DFT results

compound  space group  case  method  remark  result  measured
rocksalt ScS  Fm-3m, No. 225  -1% biaxial strain in the (001) plane  MACE-MPA-0 (machine-learned potential)  -  lowest Γ-point phonon frequency excluding acoustic modes (imaginary reported as negative) 278.7 cm^-1  -
NaAsF4  R-3m, No. 166  -  PET-MAD-S 1.6 (machine-learned potential)  -  G_VRH 19.56 GPa; modulus of elasticity (Hill average) 53.42 GPa; elastic stiffness constant C11 103.1 GPa; elastic stiffness constant C12 71.57 GPa; elastic stiffness constant C13 44.85 GPa; elastic stiffness constant C33 82.67 GPa  -
ordered CdSe0.5Te0.5  R-3m, No. 166  -  PBEsol  -  calculated electronic band gap 0.00 eV  -
Mg4Zn3O7  R-3m, No. 166  +2.25% uniaxial strain along [0001]  PBEsol  -  average Poisson strain -0.476 %  -
anatase (TiO2)  -  -  B3LYP  -  calculated electronic band gap 3.80 eV  band gap 3.2 eV (anatase, bulk)
LaNi2Zn  P63/mmc, No. 194  -  PBEsol  -  average volume per atom 15.7 Å3/atom  -
W2CAl  R-3m, No. 166  on the lattice of W2CSi  r2SCAN  -  electronic density of states near the Fermi level (within about 0.2 eV) 0.687 states/eV per atom; mean Fermi velocity ⟨vF⟩ 3.808 10⁵ m/s  -
PtNi3Si4  Pm, No. 6  +1.2% biaxial strain in the (010) plane  MACE-MPA-0 (machine-learned potential)  -  strain energy per atom 1.724 meV/atom; average of the two in-plane principal stresses (tension taken as positive) 1.767 GPa  -
LiCoF4  P21/c, No. 14  spins ferromagnetic  PBEsol  -  largest on-site spin moment 3.102 μ_B  LiCoF4 (P21/c): ordered moment 3.62 μB (for Co, at 2 K, by neutron diffraction, on a powder)
YSc2AlN4  Cm, No. 8  -0.75% biaxial strain in the (100) plane  LDA  doubtful: the gap is so narrow that the bands may be inverted  CBM effective mass 0.25 m₀  -
TiTa2C3  P-3m1, No. 164  on the lattice of HfTa2C3  rev-vdW-DF2  -  calculated electronic band gap 0.00 eV  -
ilmenite-type LiNbO3  -  -  LDA  -  average volume per atom 10.6 Å3/atom  volume 11.26 Å³/atom (diffraction)